[r2SCAN meta-GGA] tetragonal CdCa4Ba in P4/mmm: average DOS within approximately ±0.2 eV of the Fermi level = 1.076 states/eV per atom
[DFT (PBEsol)] rhombohedral B5P3Sb2 in R3m, (0001) in-plane biaxial strain of +3%, no out-of-plane cell relaxation (remark: without LO-TO splitting): top zone-centre optical mode = 764 cm^-1
[DFT (PBEsol)] rhombohedral Sr3As2O8 in R-3m: mean clamped-ion dielectric constant = 3.439, static refractive index n(0) averaged over directions = 1.855, birefringence (ne − no) = 0.018
[N12] rock-salt tantalum carbide, under biaxial strain of -0.8% in the (110) plane: average DOS within approximately ±0.2 eV of the Fermi level = 0.300 states/eV per atom, ⟨vF⟩ = 9.730 10⁵ m/s, direction-averaged Drude plasma frequency = 8.457 eV, directionally averaged resistivity–mean free path product = 6.817 10⁻¹⁶ Ω m², E_strained − E_unstrained = 3.197 meV per atom, direction-averaged in-plane stress σip (positive for tension) = -5.863 GPa [experiment: unstrained TaC (Fm-3m): plasma energy = 7.9 eV (fit to optical phase data)]
[PET-OMat-S (machine-learned potential)] monoclinic Ni5CuB6 in Cm (remark: without LO-TO splitting): top zone-centre optical mode = 746 cm^-1
[MGGAC] orthorhombic ordered Ga0.4Al0.6P0.6As0.4 in Imm2, under an applied pressure of 1 GPa: calculated minimum direct band gap = 2.310 eV
[DFT (PBEsol)] K6O2Te in P-31m (remark: doubtful): mean clamped-ion dielectric constant = 3.472, static refractive index n(0) averaged over directions = 1.863
[vdW-DF] trigonal Ti3STe5 in P3m1: atomic volume = 29.6 Å³ per atom
[DFT (PBEsol)] MoGeO2 in C2/m, -1% biaxial strain in the (010) plane: atomic volume = 11.5 Å³ per atom
[r2SCAN meta-GGA] cubic IrSrCsH6 in F-43m (remark: without LO-TO splitting): top zone-centre optical mode = 2011 cm^-1
[r2SCAN+rVV10] trigonal MnScCsCl6 in P312: E_form = -2.23 eV per atom
[HSE06 hybrid DFT] monoclinic ordered Mg0.25Zn0.25Cd0.5Te in Cm: density = 5.146 g/cm3, average nearest-neighbor distance ⟨dNN⟩ = 2.742 angstrom, a-axis lattice constant = 15.10 angstrom, b-axis lattice constant = 4.541 angstrom, length of lattice vector c = 7.883 angstrom, conventional unit-cell parameter β = 99.90 degrees
[HSE06 hybrid DFT] Cd2SrAs2 in P-3m1: calculated bandgap = 0.88 eV
[DFT (PBEsol)] triclinic ordered MgAg2SiSe2.5S1.5 in P1: E_form = -0.55 eV per atom
[PET-OMat-S (machine-learned potential)] orthorhombic ordered Ba0.5Sr0.5MgSi0.5Ge0.5 in Imm2: polycrystalline shear wave velocity = 2.661 km/s, Debye temperature from elastic constants = 288.9 K
[TM] titanite-type CaGe2O5 in C2/c: calculated bandgap = 2.99 eV
[DFT (PBEsol)] LiAgHgSiSe3Te in P1: E_form = -0.41 eV per atom
[DFT-LDA] monoclinic CdMg2C3N6 in C2/m: harmonic average of the effective mass of holes over crystal directions = 0.957 m₀, Γ-point frequency of the computational cell's topmost phonon branch = 2146 cm^-1, mixing enthalpy with respect to R-3m MgCN2 and R-3m CdCN2 = 4.503 meV per atom
[HSE06 hybrid DFT] tetragonal ScAsTe in P4/nmm: atomic volume = 22.0 Å³ per atom
[DFT-LDA] cubic IrRuTiMg in F-43m, under biaxial strain of +2% in the (111) plane: calculated bandgap = 0.00 eV
[PET-OMAD-S (machine-learned potential)] trigonal Al6P3AsSb2 in P3m1: minimum optical phonon frequency ω_min at the Γ point (imaginary modes negative) = 37.39 cm^-1, lattice thermal conductivity at room temperature, averaged over x, y and z = 19.57 W/m-K, 300 K lattice thermal conductivity (LTC) transverse to the c axis = 24.07 W/m-K, lattice thermal conductivity κL along c at room temperature = 10.55 W/m-K, Tr(κL)/3 at room temperature with zero isotopic mass variance = 19.75 W/m-K
[DFT (PBEsol)] SnSe2O6 in P21/c, -1.2% biaxial strain in the (100) plane: E_strained − E_unstrained = 0.645 meV per atom, direction-averaged in-plane stress σip (positive for tension) = -0.578 GPa
[CAM-B3LYP] rhombohedral lithium indium selenide in R-3m: calculated bandgap = 4.31 eV [experiment: LiInSe2 (Pna21): band gap = 2.83 eV (300 K, UV-vis-NIR transmission)]
[r2SCAN+D3(BJ)] monoclinic OsHBr6 in C2/m, under an applied pressure of 8 GPa: longest Os–neighbour distance in the first coordination sphere = 2.465 angstrom, volume change = -22.25 %
[B3LYP] rhombohedral ordered Hg0.25Mg0.75S0.75Se0.25 in R3m: C33 = 92.60 GPa, C44 = 18.11 GPa, Poisson's ratio νH in the Hill approximation = 0.326, longitudinal sound velocity vl (polycrystalline) = 4.635 km/s, polycrystalline shear wave velocity = 2.355 km/s, Debye temperature from elastic constants = 268.3 K
[DFT (PBEsol)] LiTaTe2 in P63/mmc: atomic volume = 21.9 Å³ per atom
[r2SCAN meta-GGA] tetragonal SnNiPd in P4/nmm: average DOS within approximately ±0.2 eV of the Fermi level = 0.254 states/eV per atom, direction-averaged Drude plasma frequency = 3.332 eV, ab-plane unscreened plasma frequency = 3.463 eV, c-axis unscreened plasma energy = 3.054 eV, directionally averaged resistivity–mean free path product = 25.09 10⁻¹⁶ Ω m², resistivity–mean free path product in the basal plane = 23.12 10⁻¹⁶ Ω m²
[rVV10] monoclinic As3PTe6 in Cm: E_form = 0.04 eV per atom
[r2SCAN meta-GGA] trigonal ZrMg2N2 in P-3m1, -1% uniaxial strain parallel to [0001]: a-axis lattice constant = 3.199 angstrom, length of lattice vector c = 7.653 angstrom, density = 4.109 g/cm3, average nearest-neighbor distance ⟨dNN⟩ = 2.235 angstrom, distance from magnesium to the closest atom in its first coordination shell = 2.235 angstrom, longest Mg–neighbour distance in the first coordination sphere = 2.235 angstrom
[DFT (PBEsol)] tetragonal Zn2BeMnO4 in I-42m: E_form = -1.71 eV per atom
[r2SCAN+D3(BJ)] orthorhombic BiBa4SbO8 in Cmmm: minimum optical phonon frequency ω_min at the Γ point (imaginary modes negative) = -83.46 cm^-1, mean clamped-ion dielectric constant = 4.453, static refractive index n(0) averaged over directions = 2.110
[HSE06 hybrid DFT] tetragonal Al2ZnAu3 in P4/mmm: minimum optical phonon frequency ω_min at the Γ point (imaginary modes negative) = 28.94 cm^-1